Computed values

Compound  Space group  Functional  Enthalpy of formation [eV per atom]  experiment
NbCo3  P63mc  PBE+D3  -0.12  NbCo3 (phase not stated): formation enthalpy -14.1 kcal/mol (298 K)
KF  #225  r²SCAN0  -2.96  formation enthalpy -567 kJ/mol, or -2.94 eV/atom (298.15 K, National Bureau of Standards evaluated thermochemical data)
rock salt YS  #225  BEEF-vdW  -2.01  -
filled skutterudite EuOs4Sb12  -  PBE+D3  -0.17  -
chiolite (Na5Al3F14)  -  PET-OMATPES (a learned potential that was trained on r²SCAN), at its own relaxed structure and not DFT's  -3.54  formation enthalpy -7581.4 kJ/mol (chiolite, single crystal, 298.15 K, solid-electrolyte emf)
scheelite-type ZrGeO4  -  DFT (LDA)  -2.94  -
pyrite FeS2  -  BLYP  -0.38  formation enthalpy -178.2 kJ/mol, or -0.6156 eV/atom (pyrite, 298 K)
K3Nb2AsSe11  #9  DFT-PBE  -0.74  -